DFT results

YSn in Cmcm, orthorhombic | PBEsol | volume: 26.6 Å³ per atom
cubic Laves phase NbCo2, +1% isotropic strain within the (001) plane | HSE06 | volume: 12.4 Å³ per atom; vs lab value: unstrained NbCo2 (Fd-3m): volume = 12.95 Å³/atom (diffraction)
cadmium carbodiimide in R-3m, rhombohedral | MS-B86bl | volume: 13.8 Å³ per atom; vs lab value: volume = 13.10 Å³/atom (diffraction)
HfGa2 in P6/mmm, hexagonal | PBEsol | volume: 16.9 Å³ per atom; vs lab value: HfGa2 (I41/amd): volume = 17.36 Å³/atom (diffraction)
AgCoP in F-43m, cubic | HSE06 | volume: 16.2 Å³ per atom
Ga4AlN2As3 in R3m, +1% biaxial strain in the (0001) plane | PET-OMat-S (machine-learned potential) | volume: 18.9 Å³ per atom
AuIn in P6_3/mmc, hexagonal | WC | volume: 22.3 Å³ per atom
CuAgB2S4 in I-4, tetragonal, +2.4% isotropic strain within the (100) plane | PBEsol | volume: 15.1 Å³ per atom
ordered Ga0.2In0.8P0.4As0.6 in I-4m2, tetragonal | GFN1-xTB (tight binding) | volume: 26.3 Å³ per atom
TiNbW2N4 in Amm2, orthorhombic | r2SCAN+SOC | volume: 10.1 Å³ per atom
TiRuTe in F-43m, cubic | r2SCAN+rVV10 | volume: 18.8 Å³ per atom
iron monoboride in P-6m2, hexagonal | LDA | volume: 7.7 Å³ per atom; vs lab value: FeB (Pnma): volume = 8.23 Å³/atom (300 K, diffraction)
Ti2Bi in I4/mmm | HSE06 | volume: 20.0 Å³ per atom
ruthenium diselenide in Pnnm, orthorhombic | HSE06 | volume: 18.0 Å³ per atom; vs lab value: RuSe2 (Pa-3): volume = 17.42 Å³/atom (diffraction)
ordered Hf0.5Ti1.5C in Pm, monoclinic | r2SCAN+SOC | volume: 14.0 Å³ per atom
Ti5MoC3N3 in P3m1, trigonal | HISS | volume: 9.6 Å³ per atom